Computed values

Within mTASK, PNO2H6 (C2/m) is found to have a density of electronic states g(E) within roughly 0.2 eV on either side of the Fermi level of 0.516 states/eV per atom.
La3ScS (Pm-3m) was studied in HSE06 hybrid DFT, where its isotropic aggregate V_P equals 4.266 km s⁻¹, its v_t (polycrystal) equals 2.412 km s⁻¹ and its Debye temperature Θ_D from the average sound velocity equals 245.2 K.
Within SCAN, BaO4Sr3 (Pm-3m) (remark: doubtful: it includes the strain energy of another functional's geometry) is found to have a ΔH_f of -2.96 eV atom⁻¹.
Within HSE06 hybrid DFT, Al2SSe2 (Imm2) is found to have a calculated min. direct gap of 3.298 eV.
Within r2SCAN meta-GGA, AsGaIn5P5 (P3m1) (+2% biaxial strain parallel to (11-20)) is found to have a lattice parameter a of 4.197 Å, a lattice parameter c of 20.77 Å, a density ρ of 4.655 g/cm³, a mean nearest-neighbour distance of 2.533 Å, a shortest bond length from As to its first coordination sphere of 2.605 Å and a first-shell As bond distance (max.) of 2.668 Å.
Within r2SCAN0, AsGaS4 (I-4) is found to have a calculated band-gap energy of 3.81 eV.
In the lab, BMo (I41/amd) shows a volume of 10.23 Å³/atom (diffraction). β-BMo was studied in HSEsol, where its volume equals 10.0 Å³/atom.
Within DFT (PBEsol), Cd4Se3Te (Cm) is found to have a volume of 29.6 Å³/atom.
Within r2SCAN meta-GGA, Hg4MgS5 (R3m) (remark: without LO-TO splitting) is found to have an ω_max(Γ) of 356 cm⁻¹.
Ag2InGaO4 (P-6m2) was studied in DFT (PBEsol), where its ΔH_f equals -1.14 eV atom⁻¹.
Within r2SCAN meta-GGA, ZnCd2O3 (Cmc21) is found to have an average electron effective mass of 0.08 m_e.
Within HSE06 hybrid DFT, La4O8Pt3 (I4/mmm) is found to have a calculated band-gap energy of 0.00 eV.
Na2NbO4Tl (I-42m) (-3% biaxial strain parallel to (001)) was studied in GAM, where its lowest ω_opt(Γ) (< 0 if imaginary) equals 56.38 cm⁻¹, its average high-frequency dielectric constant equals 3.515, its directionally averaged long-wavelength refractive index equals 1.875 and its double refraction (n_e − n_o) equals -0.132.
Within HSE06 hybrid DFT, MgZnCd3Te5 (P1) is found to have a calculated band-gap energy of 2.07 eV.
Within DSH, CdMgO2 (R3m) is found to have a calculated band-gap energy of 2.95 eV.
S2Se2SnTi (P3m1) was studied in optB88-vdW (remark: doubtful: it includes the strain energy of another functional's geometry), where its ΔH_f equals -0.85 eV atom⁻¹.